Within DFT (r2SCAN), Cd$_{4}$PbTe$_{5}$ [R-3m, #166] (at 3 gigapascals) is found to have a calculated band gap of 0.00 eV. HfCuSn [P6$_{3}$/mmc, #194] was studied in DFT (r2SCAN), where its calculated band gap equals 0.00 eV. XeC2O4F2 [C2/m] (at 1.5 GPa) was studied in HSE06+D3(BJ), where its calculated band gap equals 4.68 eV. Within MS0, Hf$_{6}$Co$_{4}$Cu$_{5}$Au [Amm2, #38] is found to have a calculated band gap of 0.00 eV. C4Cl4S3 [P-1] (-0.75% biaxial strain in the (001) plane) was studied in HSE06+D3, where its calculated band gap equals 3.22 eV. Au6CuAl2 [C2/m] (+1.2% biaxial strain in the (001) plane) was studied in DFT (PBEsol), where its calculated band gap equals 0.00 eV. Within hybrid DFT (HSE06), Li$_{2}$CdSTe [P3m1, #156] is found to have a calculated band gap of 2.49 eV. Within RS-DDH, He [P6$_{3}$/mmc, #194] is found to have a calculated band gap of 26.25 eV. Within GLLB-SC, CO2 [P42/mnm] (at 3 GPa) is found to have a calculated band gap of 10.78 eV. Ti3Sn [Pm-3m] was studied in HISS, where its calculated band gap equals 0.00 eV. Within DFT (PBEsol), V3PtB4 [Pmmm] (+3% biaxial strain in the (001) plane) is found to have a calculated band gap of 0.00 eV. ordered Cd$_{0.125}$Zn$_{0.875}$O [P3m1, #156] ((11-20) biaxial strain, ε = -1%) was studied in hybrid DFT (HSE06), where its calculated band gap equals 1.72 eV. Within DFT (LDA), C$_{6}$H$_{14}$Cl$_{2}$N$_{2}$O$_{2}$Zn [P-1, #2] (at 3 gigapascals) is found to have a calculated band gap of 4.00 eV. Ag$_{3}$VSe$_{4}$ [P-42m, #111] was studied in PBEsol+DMFT, where its calculated band gap equals 0.23 eV. Within PBEsol+DMFT, CrTa2Se4 [C2/m] (on the lattice of HfTa2Se4) is found to have a calculated band gap of 0.00 eV. Within PBE0-1/3, ZrTeSe$_{4}$ [C2/m, #12] ((100) biaxial strain, ε = -3%) is found to have a calculated band gap of 1.87 eV. Within DD-r2SCANH, wurtzite ZnS (shear strain of +3.6% between the [1-100] and [11-20] directions) is found to have a calculated band gap of 3.72 eV. In experiments on unstrained ZnS (P63mc), the band gap is 3.87 eV. Ag2CdGeSSe3 [Cm] was studied in DFT (r2SCAN), where its calculated band gap equals 0.41 eV. Ba$_{5}$Bi$_{2}$O$_{2}$ [P4/mmm, #123] was studied in hybrid DFT (HSE06), where its calculated band gap equals 0.77 eV. HfMnIrSn [F-43m] was studied in DFT (r2SCAN), where its calculated band gap equals 0.58 eV. Li$_{3}$Mg [Fm-3m, #225] (at the lattice parameters of Li$_{3}$Tl) was studied in DFT (LDA), where its calculated band gap equals 0.00 eV. Within mBEEF, Ta8Co2AlGa [P422] (-1% biaxial strain in the (001) plane) is found to have a calculated band gap of 0.00 eV. Within rVV10, C$_{28}$H$_{14}$Cl$_{2}$N$_{4}$ [P-1, #2] ((001) biaxial strain, ε = +1.5%) (remark: doubtful: the gap is so narrow that the bands may be crossed or inverted) is found to have a calculated band gap of 0.06 eV. Within LAK, HgMg$_{3}$S$_{3}$Te [R3m, #160] is found to have a calculated band gap of 0.77 eV. Within r2SCAN+rVV10+SOC, CoPtNi$_{2}$Si$_{4}$ [I4mm, #107] (+2.4% biaxial strain in (001), no Poisson relaxation) is found to have a calculated band gap of 0.00 eV. C$_{10}$H$_{10}$I$_{2}$N$_{2}$Pd [C2/m, #12] was studied in hybrid DFT (HSE06), where its calculated band gap equals 2.84 eV. Ga$_{3}$Al$_{2}$N$_{4}$P [R3m, #160] (at 3 gigapascals) was studied in vdW-DF2, where its calculated band gap equals 0.00 eV. SrClI [C2/m, #12] (at the lattice parameters of CaClI) was studied in rev-vdW-DF2, where its calculated band gap equals 3.83 eV. rhombohedral ZnIn2S4 [R3m] was studied in r2SCAN+D3(BJ), where its calculated band gap equals 0.61 eV. When it is measured, the band gap is 2.86 eV (300 K, direct, allowed, optical). M-Nb$_{2}$O$_{5}$ [I4/mmm, #139] (uniaxial strain ∥ [110]: +2%) was studied in DFT (PBEsol), where its calculated band gap equals 1.67 eV. In the lab, unstrained Nb2O5 (orthorhombic, Pbam) shows a band gap of 3.5 eV. Within HSE12s, RhLi$_{7}$ [Fm-3m, #225] (shear strain of +1.12% between the [001] and [110] directions) is found to have a calculated band gap of 0.00 eV. Zr$_{2}$GeAsTe$_{2}$ [P-4m2, #115] was studied in r2SCAN+D3(BJ), where its calculated band gap equals 0.00 eV.